1. CsTiCl3 in P63/mmc: RPBE (remark: doubtful) net moment 0.24 μB/atom
2. Sn$_{3}$MnCs$_{2}$O$_{9}$ in No. 194: r²SCAN net moment 0.00 μB/atom
3. TaVSn2S6TeSe in P3m1, +1.6% biaxial strain in the (0001) plane: HSEsol net moment 0.13 μB/atom
4. V$_{2}$SnS$_{6}$, atomically thin sheet, lattice parameters set to SnPt$_{2}$S$_{6}$ values: GGA-PBE net moment 0.21 μB/atom
5. GaNiPtRe in No. 216, lattice parameters set to MnPtNiGa values: GGA-PBE net moment 0.00 μB/atom
6. Mn2TiVO6 in P-1: PBE+U net moment 0.00 μB/atom
7. ReSnS$_{2}$Se$_{2}$ in No. 156: rev-vdW-DF2 net moment 0.15 μB/atom
8. Fe$_{2}$BaP$_{2}$O$_{8}$ in No. 2, +2.4% uniaxial strain parallel to [010]: GGA-PBE net moment 0.62 μB/atom
9. ScAgCrO4 in Imma: PBE+U net moment 0.29 μB/atom
10. Li2NiSn2 in I41/amd: GGA-PBE net moment 0.00 μB/atom
11. VCrO$_{4}$ in No. 63, lattice parameters set to CrPO$_{4}$ values: GGA-PBEsol net moment 0.50 μB/atom
12. NiCo$_{2}$Fe$_{3}$ in No. 65: revPBE net moment 2.02 μB/atom
13. Cu3Au-type Ni$_{3}$Pt, at p = 8 GPa: GGA-PBE net moment 0.59 μB/atom; vs lab value: Ni3Pt (Cu3Au type, Pm-3m) at ambient pressure: saturation moment per atom 0.415 μB (0 K, ordered state)
14. MnNi2Cu in Cmmm, +1% uniaxial strain along [100], other dimensions held: DFT-LDA net moment 0.00 μB/atom
15. Na2Cr3GaO8 in C2/c: PBE+U net moment 0.50 μB/atom
16. FeCl$_{2}$ in No. 166: LDA (VWN) net moment 1.33 μB/atom; vs lab value: saturation moment per atom 1.467 μB (single crystal, in a saturating field, 4.2 K, saturation magnetisation above the metamagnetic transition)